According to DFT (r2SCAN), hexagonal InBi (P6$_3$/mmc, no. 194) has a calculated band gap of 0.00 eV.
According to hybrid DFT (HSE06), SrSc2S4 (Pnma) has a calculated band gap of 2.32 eV.
At the hybrid DFT (HSE06) level, hexagonal Ba$_3$Te$_2$O$_9$ (P6$_3$/mmc, no. 194) shows a calculated band gap of 4.49 eV.
According to DFT (r2SCAN), monoclinic BeSn(PO$_4$)$_2$ (C2, no. 5) has a calculated band gap of 3.84 eV.
At the hybrid DFT (HSE06) level, rhombohedral InGeSe (R-3m, no. 166) shows a calculated band gap of 0.75 eV.
According to DFT (r2SCAN), YSAG (Y$_3$Sc$_2$Al$_3$O$_{12}$) has a calculated band gap of 4.96 eV. Measurements on it find a band gap of 6.0 eV (garnet, 298 K).
At the hybrid DFT (HSE06) level, tetragonal MgAl$_4$SiP$_6$ (P-42$_1$m, no. 113) shows a calculated band gap of 2.21 eV.
According to DFT (r2SCAN), Mn2Co7Ge3 (I4/mmm) has a calculated band gap of 0.00 eV.
At the r2SCAN+rVV10 level, monoclinic TiSeI (P2$_1$/c, no. 14) (treated as non-magnetic) shows a calculated band gap of 0.00 eV.
At the hybrid DFT (HSE06) level, monoclinic Lu$_5$AlTeO$_{12}$ (C2, no. 5) shows a calculated band gap of 4.69 eV.
At the DFT (r2SCAN) level, trigonal MgZn$_2$O$_3$ (P3m1, no. 156) shows a calculated band gap of 1.70 eV. As measured, MgZn2O3 (alloy, P63mc) has a band gap of 3.99 eV (film, optical transmission).
According to r2SCAN+rVV10, Cs3InSb2 (P-1) has a calculated band gap of 1.05 eV.
According to hybrid DFT (HSE06), rhombohedral Zr$_2$Co$_2$SnTe (R3m, no. 160) has a calculated band gap of 1.37 eV.
According to DFT (r2SCAN), orthorhombic BaW$_2$N$_4$ (Pmm2, no. 25) (treated as non-magnetic) has a calculated band gap of 0.00 eV.
According to G0W0 with spin-orbit coupling, monoclinic Cs₃AlBi₂ (C2/m, No. 12) has a calculated band gap of 1.15 eV.
At the DFT (r2SCAN) level, YZrN2 (R-3m) shows a calculated band gap of 0.00 eV.